crystal & space group & system & functional & remark & result & measured \\
\hline
WC-type ZrS & P$\bar{6}$m2, no. 187 & (10$\bar{1}$0) in-plane biaxial strain of +1% & rMS-RPBEl & - & density of states within about 0.2 eV of the Fermi level 0.082 states/eV per atom; energy relative to the unstrained cell 2.691 meV/atom; mean in-plane stress, positive in tension 2.589 GPa & - \\
NaLi3O2 & Pn-3m & - & DFT (LDA) & doubtful & hole mass (harmonic mean over directions) 1.542 m_e & - \\
cubic IrVSi & F$\bar{4}$3m, no. 216 & - & DFT (r2SCAN) & - & lattice constant a 5.717 Å; density 9.643 g/cm³; mean distance to the nearest neighbour 2.475 Å & - \\
BaSr2ZnSi2O8 & P-3m1 & - & DFT-PBEsol & - & mean electron effective mass 0.39 m_e & - \\
monoclinic SnTiS$_{3}$Se & Pm, no. 6 & - & rev-vdW-DF2 & - & density of states within about 0.2 eV of the Fermi level 0.245 states/eV per atom & - \\
B2 AlNi & - & - & BEEF-vdW & - & volume 12.2 Å³/atom & volume 11.96 Å³/atom (diffraction) \\
rhombohedral YCaB$_{2}$O$_{6}$ & R$\bar{3}$, no. 148 & - & MACE-MPA-0 (machine-learned potential) & - & formation energy -2.91 eV/atom & - \\
tetragonal La$_{2}$SiO$_{5}$ & I4$_{1}$/amd, no. 141 & - & PET-MAD-S 1.6 (machine-learned potential) & - & lowest optical phonon at the zone centre (negative if imaginary) -69.28 cm⁻¹ & - \\
spinel Ga$_{2}$ZnO$_{4}$ & Fd$\bar{3}$m, no. 227 & uniaxially strained by +3% along [110] & DFT-PBEsol & - & volume 10.5 Å³/atom & - \\
rhombohedral ordered Cd$_{0.4}$Zn$_{0.6}$S$_{0.4}$Te$_{0.6}$ & R3m, no. 160 & (0001) in-plane biaxial strain of +2.4% & hybrid DFT (HSE06) & - & lattice constant a 4.367 Å; lattice constant c 51.70 Å; density 5.064 g/cm³; mean distance to the nearest neighbour 2.576 Å; shortest distance from Zn to its first shell of neighbours 2.341 Å; longest distance from Zn to its first shell of neighbours 2.674 Å & - \\
monoclinic La$_{3}$Sr$_{3}$P$_{3}$TeSe$_{2}$ & Cm, no. 8 & - & hybrid DFT (HSE06) & doubtful: it includes the strain energy of another functional's geometry & energy of mixing from SrLaPSe and SrLaPTe in the R3m structure 8.470 meV/atom & - \\
rhombohedral SnSc$_{2}$MgO$_{6}$ & R3, no. 146 & - & DFT (r2SCAN) & - & lowest optical phonon at the zone centre (negative if imaginary) 192.7 cm⁻¹; mean electronic relative permittivity 3.987; long-wavelength refractive index (mean over directions) 1.997; birefringence (extraordinary less ordinary index) -0.054 & - \\
rhombohedral BiTlS$_{2}$ & R3m, no. 160 & - & DFT-PBEsol & - & volume 26.4 Å³/atom & BiTlS2 (R-3m): volume 26.59 Å³/atom (295 K, diffraction) \\
orthorhombic Al$_{2}$V$_{6}$C & Immm, no. 71 & - & DFT (r2SCAN) & - & formation energy -0.33 eV/atom & - \\
Ni6Au3Zn2Cu & C2/m & - & PET-OMat-S (machine-learned potential) & - & volume 13.1 Å³/atom & - \\
cubic PdRuP & F$\bar{4}$3m, no. 216 & - & vdW-DF-C09 & - & calculated band gap 0.00 eV & - \\
orthorhombic BiBa$_{4}$AsO$_{8}$ & Cmmm, no. 65 & uniaxially strained by -0.75% along [100] & DFT (r2SCAN) & - & lowest optical phonon at the zone centre (negative if imaginary) 12.11 cm⁻¹ & - \\
MgCdZnTe2Se & C2 & - & AM05 & - & calculated band gap 1.22 eV & - \\
Be2Zn3Se5 & R3m & - & DFT-PBEsol & - & formation energy -0.68 eV/atom & - \\
hexagonal AlHf$_{4}$PC$_{2}$ & P$\bar{6}$m2, no. 187 & in the Hf$_{4}$InPC$_{2}$ lattice & hybrid DFT (HSE06) & - & calculated band gap 0.00 eV & - \\
D1a Ni$_{4}$Mo & - & biaxially strained by +3% in the (001) plane, cell otherwise fixed & DFT-PBEsol & without LO-TO splitting & highest zone-center phonon frequency 232 cm-1 & - \\
orthorhombic ordered InAs$_{0.8}$P$_{0.2}$ & Imm2, no. 44 & - & hybrid DFT (HSE06) & - & hole mass (harmonic mean over directions) 0.083 m_e & - \\
orthorhombic ordered Sc$_{0.2}$Ga$_{0.2}$Al$_{0.6}$N & Imm2, no. 44 & - & revTPSS & doubtful: it includes the strain energy of another functional's geometry & formation energy -1.22 eV/atom & - \\
LiCd2GaO4 & I-42m & - & DFT-PBEsol & - & bulk modulus 89 GPa & - \\